First-principles data

According to MACE-MPA-0 (machine-learned potential), CaF2-type nickel disilicide (under uniaxial strain of -2.25% in the [110] direction) has a volume of 13.4 Å3/atom. As measured, unstrained NiSi2 (Fm-3m) has a volume of 13.17 Å³/atom (diffraction). At the PBEsol level, K2NiF6 (Fm-3m) shows a volume of 14.5 Å3/atom. At the r²SCAN level, hexagonal Ru₇Ir₃ intermetallic (#187) shows a volume of 13.8 Å3/atom. At the PET-OMat-S (machine-learned potential) level, tetragonal lithium nickel copper oxide (Li₂NiCuO₄) (#119) shows a volume of 8.7 Å3/atom. At the PBE level, orthorhombic gold iron selenide (AuFeSe₂) (#38) shows a volume of 23.8 Å3/atom. At the PET-OMat-S (machine-learned potential) level, trigonal cesium silver oxide (CsAg₃O₂) (#164) shows a volume of 27.6 Å3/atom. At the PBE level, rhombohedral titanium vanadium carbide (TiVC₂) (#166) ((112̄0)-plane biaxial strain: +1%) shows a volume of 9.7 Å3/atom. At the SevenNet-l3i5 (machine-learned potential) level, trigonal PtNi₃GeSi (#156) shows a volume of 13.1 Å3/atom. At the PBEsol level, Sc5In2N7 (C2/m) (-0.8% biaxial strain in the (010) plane) shows a volume of 11.4 Å3/atom. At the PBE level, rhombohedral lithium vanadium niobium oxide (Li₂VNbO₆) (#148) shows a volume of 10.1 Å3/atom. At the PBE level, monoclinic lithium niobate (#12) ((001)-plane biaxial strain: -1%) shows a volume of 12.3 Å3/atom. Experiment gives unstrained LiNbO3 (R3c) a volume of 10.63 Å³/atom (293 K, diffraction). At the SevenNet-l3i5 (machine-learned potential) level, β-copper pyrophosphate (at 6 GPa) shows a volume of 10.7 Å3/atom. As measured, Cu2P2O7 (C2/m) at ambient pressure has a volume of 10.91 Å³/atom (diffraction). According to PBEsol, Co5NiGe3Si3 (Imm2) has a volume of 11.3 Å3/atom. At the PBE level, trigonal scandium yttrium aluminum oxide (ScYAl₂O₆) (#164) shows a volume of 11.3 Å3/atom. At the PBE level, rhombohedral Na₂TaSbO₆ (#148) (at 9 GPa) shows a volume of 11.4 Å3/atom. At the PET-OMat-S (machine-learned potential) level, tetragonal ordered Mg₀.₂Zn₀.₈O (#119) shows a volume of 12.4 Å3/atom. At the PET-MAD-S 1.6 (machine-learned potential) level, tetragonal ordered Zn₀.₅Cd₀.₅S (#123) shows a volume of 18.4 Å3/atom. According to MACE-MPA-0 (machine-learned potential), orthorhombic ordered Sn₀.₂₅Si₀.₇₅O₂ (#47) has a volume of 9.2 Å3/atom. According to SevenNet-l3i5 (machine-learned potential), CoPtNi6 (P4/mmm) has a volume of 11.5 Å3/atom. According to PBEsol, orthorhombic platinum monogermanide ((001)-plane biaxial strain: +1.6%) has a volume of 16.4 Å3/atom. Experiment gives unstrained PtGe (Pnma) a volume of 16.14 Å³/atom (diffraction). According to r²SCAN, cubic tin strontium titanium oxide (SnSrTi₂O₆) (#225) has a volume of 12.0 Å3/atom. According to PBE, MgIrAs2 (R3m) (at 1.5 GPa) has a volume of 23.5 Å3/atom. At the PBEsol level, rhombohedral zinc zirconium antimonide (ZnZrSb₂) (#160) shows a volume of 31.2 Å3/atom. At the PBE level, monoclinic silver carbonate (#12) shows a volume of 13.7 Å3/atom. Experimentally, Ag2CO3 (P21/m) has a volume of 12.57 Å³/atom (diffraction). At the PBE level, WMo3C4 (Pmm2) (+0.8% biaxial strain in the (001) plane) shows a volume of 10.6 Å3/atom. At the PBE level, Li2BiSbS4 (Pmma) shows a volume of 21.1 Å3/atom. At the PBE level, rhombohedral ordered Hg₀.₅Zn₀.₅Te (#160) ((0001)-plane biaxial strain: +1.2%) shows a volume of 34.1 Å3/atom. At the PET-OMAD-S (machine-learned potential) level, hexagonal hafnium cobalt germanide (HfCo₆Ge₆) (#191) shows a volume of 12.7 Å3/atom. At the PBE+D3(BJ) level, trigonal ordered SnSSe₀.₅Te₀.₅ (#156) (ordered, space group P3m1, 30% unlike pairs) shows a volume of 25.1 Å3/atom. According to PBE, In6AlBN2P6 (Imm2) (+1.5% uniaxial strain along [010]) has a volume of 21.0 Å3/atom. At the r²SCAN level, monoclinic ordered Sn₀.₁Si₀.₄Ge₀.₅ (#8) (under uniaxial strain of -3% in the [001] direction) shows a volume of 22.1 Å3/atom. At the PBEsol level, Pb2CdH6 (I4/mmm) shows a volume of 12.1 Å3/atom.